Simulation summary

When ScNi2 [Fd-3m] (+1% biaxial strain in the (001) plane) is calculated with GGA-PBE, the density of states within about 0.2 eV of the Fermi energy is 0.785 states/eV per atom, the strain energy is 1.583 meV per atom and the average in-plane normal stress (+ tensile, − compressive) is 1.802 GPa. We ran vdW-DF-cx on WTeO$_{6}$ [P4mm] (remark: doubtful) and found that its directional harmonic mean hole mass ⟨1/m$_{h}$*⟩⁻¹ is 1.540 m_e. When ordered SnSe$_{0.25}$S$_{0.75}$ [Pm$\bar{3}$m] (at the lattice parameters of Pb$_{4}$SeS$_{3}$) is calculated with GGA-PBEsol, the calculated band gap E$_{g}$ is 0.00 eV. In the lab, SnSe0.25S0.75 (alloy, orthorhombic, Pnma) shows a smallest direct gap of 1.2 eV (film, UV-Vis transmission). When Hf2ZrC3 [P-3m1] is calculated with PET-MAD-S 1.6 (machine-learned potential), the cell volume per atom is 12.7 Å^3/atom. When TiPtS4 [P2/m] (at 1.5 GPa) is calculated with PBE+D3(BJ) (remark: doubtful: the gap is so narrow that the bands may be crossed or inverted), the calculated lowest direct bandgap is 0.141 eV. When Mn$_{5}$Cu$_{3}$ [I4/mmm] is calculated with MACE-MPA-0 (machine-learned potential) (remark: not the ground state), the elastic stiffness constant C$_{44}$ is 93.03 GPa, the Poisson's ratio (Hill) is 0.293, the polycrystalline longitudinal sound velocity is 4.972 km/s, the speed of sound (shear waves, polycrystal) is 2.691 km/s and the θ$_{D}$ from elastic constants is 383.2 K. When Fe$_{2}$Co$_{3}$PtNi$_{2}$ [Pmmm] is calculated with GGA-PBEsol, the density of states within about 0.2 eV of the Fermi energy is 0.808 states/eV per atom, the degree of spin polarisation around E$_{F}$ is -52.41 % and the maximum site-projected spin moment is 2.809 Bohr magnetons. We ran rSCAN on 3C-SiC [F-43m] (+1% biaxial strain in the (111) plane) and found that its cell volume per atom is 10.5 Å^3/atom. As measured, unstrained SiC (F-43m) has a volume of 10.35 Å³/atom (diffraction). When Ce$_{2}$YLuO$_{6}$ [P3m1] is calculated with GGA-PBEsol, the maximum site-projected spin moment is 0.886 Bohr magnetons. We ran PBEsol+D3(BJ) on silver selenide [Pn$\bar{3}$m] (external pressure of 1.5 GPa) and found that its cell volume per atom is 27.3 Å^3/atom. In experiments on Ag2Se (P212121) at ambient pressure, the volume is 19.80 Å³/atom (diffraction). We ran GGA-PBEsol on ZrPt$_{2}$NiGe$_{4}$ [Pm] (uniaxial strain ∥ [010]: +1%) and found that its cell volume per atom is 16.5 Å^3/atom. We ran GGA-PBEsol on Na$_{4}$Mg$_{2}$SeS$_{3}$ [Fmm2] (uniaxial strain ∥ [010]: +4.5%) and found that its strain energy is 5.957 meV per atom and its longitudinal stress in uniaxial tension (+) or compression (−) is 1.810 GPa. When MgCo6Ge6 [P6/mmm] (+1.2% uniaxial strain along [11-20]) is calculated with LDA, the density of states within about 0.4 eV of the Fermi energy is 0.631 states/eV per atom. We ran GGA-PBEsol on NiAs-type MoN [P63/mmc] (+1% uniaxial strain along [0001]) and found that its density of states within about 0.2 eV of the Fermi energy is 0.805 states/eV per atom, its average electron speed at the Fermi level is 3.622 10⁵ m/s, its strain energy is 1.177 meV per atom and its longitudinal stress in uniaxial tension (+) or compression (−) is 4.224 GPa. When ZrGa2-type TiAl$_{2}$ (uniaxial strain ∥ [100]: +1.2%) is calculated with PET-OMat-S (machine-learned potential) (remark: without LO-TO splitting), the highest optical phonon frequency at Γ is 345 cm-1. We ran PBE+U on KMnOF$_{3}$ [Pbam] and found that its magnetic moment is 0.50 μB/atom. When ScInGa$_{2}$O$_{6}$ [Cm] (ε$_{biax}$ = -1% in the (001) plane) is calculated with GGA-PBE, the strain energy is 1.785 meV per atom and the average in-plane normal stress (+ tensile, − compressive) is -2.020 GPa. We ran HSE06 on spinel V$_{3}$O$_{4}$ (ε$_{biax}$ = +2.4% in the (001) plane) and found that its maximum site-projected spin moment is 2.252 Bohr magnetons. When thortveitite-type zinc pyrovanadate (uniaxial strain ∥ [100]: -1.2%) is calculated with GGA-PBEsol, the calculated band gap E$_{g}$ is 1.90 eV. When Nb$_{6}$PtAu [Pm$\bar{3}$] is calculated with GGA-PBEsol, the calculated band gap E$_{g}$ is 0.00 eV. When C15 TaV$_{2}$ [Fd$\bar{3}$m] (uniaxial strain ∥ [001]: +1%) is calculated with r²SCAN, the mass per unit volume is 10.47 g/cm³, the mean nearest-neighbor separation is 2.646 Å, the minimum distance from Ta to its nearest neighbors is 2.936 Å, the maximum distance from Ta to its first-shell neighbors is 3.077 Å and the ⟨ε$_{⊥}$⟩ is -0.393 %. When Hf2WMoN4 [C2/m] (at 3 GPa) is calculated with GGA-PBE, the cell volume per atom is 10.8 Å^3/atom. When B1 hafnium nitride is calculated with GGA-PBE, the bulk modulus B$_{0}$ is 273 GPa. In the lab, it shows a bulk modulus of 260 GPa. We ran GGA-PBE on sodium yttrium fluoride [R$\bar{3}$m] (uniaxial strain ∥ [0001]: +1%) (remark: doubtful) and found that its lowest optical phonon frequency at Γ (imaginary shown as negative) is 91.86 cm-1.